Computed values

LAK predicts that tetragonal Rb3TaO8 (I-42m) (remark: doubtful: it includes the strain energy of another functional's geometry) has a formation energy from the elements of -1.66 eV per atom.
SevenNet-0 (machine-learned potential) gives tetragonal LaIn2SiGe (I4mm) a bulk modulus B of 55 GPa.
DFT-PBEsol predicts that orthorhombic InGaAlN3 (Imm2) has an effective mass of electrons of 0.15 m0.
PBE+D3(BJ) gives orthorhombic As (Cmce) (+3% uniaxial deformation along [001]) a V/N of 22.1 Å3/atom. Experiment gives unstrained As (Cmce) a volume of 22.13 Å³/atom (diffraction).
MS2 gives an isolated sheet of HfNbTe4 a D(E) averaged from about 0.2 eV below to about 0.2 eV above E_F of 0.532 states/eV per atom.
DFT-PBEsol predicts that TiO2 (P6422) (-2% biaxial strain in the (0001) plane) has a strain energy per atom of 3.479 meV per atom and an average of the two in-plane principal stresses (tension taken as positive) of -1.359 GPa.
MACE-MPA-0+D3(BJ) (machine-learned potential) gives rhombohedral Zn4TeSe3 (R3m) (remark: without LO-TO splitting) a highest phonon wavenumber at q = 0 (without LO–TO splitting) of 237 1/cm.
DFT-PBE predicts that an isolated sheet of Sn3PbS2Se2 (+1.5% in-plane biaxial strain) (remark: doubtful) has an IP of 4.56 eV.